tetragonal Ruddlesden-Popper Sr₃Hf₂O₇ was studied in r2SCAN, where its average volume per atom equals 15 Å³ per atom.
orthorhombic ordered In₀.₈₇₅Ga₀.₁₂₅P₀.₅As₀.₅ (Pmm2, no. 25) (+0.8% (001) biaxial strain) was studied in PET-MAD-S 1.6 (machine-learned potential), where its average volume per atom equals 26 Å³ per atom.
rhombohedral Li₂MnV₃O₈ (R3m, no. 160) (uniaxial strain ∥ [0001]: -1%) was studied in PET-OMat-S (machine-learned potential), where its average volume per atom equals 11 Å³ per atom.
orthorhombic PtAgSnSb (Pmn2₁, no. 31) was studied in PBE, where its average volume per atom equals 22 Å³ per atom.
trigonal ordered In₀.₂₅Ga₀.₇₅Se₀.₇₅S₀.₂₅ (P3m1, no. 156) (-0.8% (0001) biaxial strain) was studied in SevenNet-l3i5+D3(BJ) (machine-learned potential), where its average volume per atom equals 25 Å³ per atom.
Within LDA, Cu2AsCl (P-6m2) (at 6 GPa) is found to have an average volume per atom of 17 Å³ per atom.
monoclinic Se (C2/m, no. 12) was studied in r2SCAN+rVV10, where its average volume per atom equals 23 Å³ per atom. In experiments on Se (P21/c), the volume is 29.81 Å³/atom (299 K, diffraction).
L12 AgAu3 (Pm-3m) (+1.5% biaxial strain in the (001) plane) was studied in BLYP, where its average volume per atom equals 20 Å³ per atom.
petedunnite (CaZnSi₂O₆) (C2/c, no. 15) was studied in rigid-ion Morse (force field), where its average volume per atom equals 11 Å³ per atom. In experiments on it, the volume is 11.18 Å³/atom (diffraction).
Within PBEsol, rhombohedral LuYAl₂O₆ (R32, no. 155) is found to have an average volume per atom of 10 Å³ per atom.
Within MACE-MPA-0 (machine-learned potential), monoclinic ordered Mg₀.₂₅Zn₀.₇₅O (Pm, no. 6) (under 2 GPa pressure) is found to have an average volume per atom of 12 Å³ per atom.
Within PBE, bcc Tl is found to have an average volume per atom of 31 Å³ per atom. In the lab, it shows a volume of 29.25 Å³/atom (diffraction).
Within PBEsol, rhombohedral ordered In₀.₇₅Ga₀.₂₅Sb (R3m, no. 160) is found to have an average volume per atom of 33 Å³ per atom.
AgInPCl (P3m1) (+4.5% biaxial strain in the (10-10) plane) was studied in PET-OMAD-S+D3(BJ) (machine-learned potential), where its average volume per atom equals 26 Å³ per atom.
hexagonal CoAg (P-6m2, no. 187) (uniaxial strain ∥ [11-20]: -1.2%) was studied in LDA, where its average volume per atom equals 13 Å³ per atom.
trigonal ordered AlP₀.₅As₀.₅ (P3m1, no. 156) (uniaxial strain ∥ [11-20]: +1.5%) was studied in LDA, where its average volume per atom equals 21 Å³ per atom.
Ga5AlP6 (P3m1) (+0.5% biaxial strain in the (0001) plane) was studied in PBE, where its average volume per atom equals 21 Å³ per atom.
tetragonal Cu₃In₂GaSe₆ (P-4m2, no. 115) (+0.5% (001) biaxial strain) was studied in SevenNet-0 (machine-learned potential), where its average volume per atom equals 25 Å³ per atom.
trigonal HfZrSnS₆ (P3m1, no. 156) was studied in r2SCAN+D3(BJ), where its average volume per atom equals 23 Å³ per atom.
trigonal Ga₂AlN₃ (P3m1, no. 156) was studied in PBEsol, where its average volume per atom equals 11 Å³ per atom.
Within PBE+D3(BJ), tetragonal K₂NaCl₃ (I4/mmm, no. 139) (-3% (001) biaxial strain) is found to have an average volume per atom of 27 Å³ per atom.
Within r2SCAN+rVV10, trigonal Te (under 1.5 GPa pressure) is found to have an average volume per atom of 32 Å³ per atom. When Te (P3221) at ambient pressure is measured, the volume is 33.77 Å³/atom (diffraction).
Within GFN1-xTB (tight binding), TiO2 (P3121) (-1% biaxial strain in the (0001) plane) is found to have an average volume per atom of 17 Å³ per atom. In experiments on unstrained TiO2 (P42/mnm), the volume is 10.41 Å³/atom (diffraction).
cubic PtIrSi (F-43m, no. 216) was studied in PET-OMat-S (machine-learned potential), where its average volume per atom equals 15 Å³ per atom.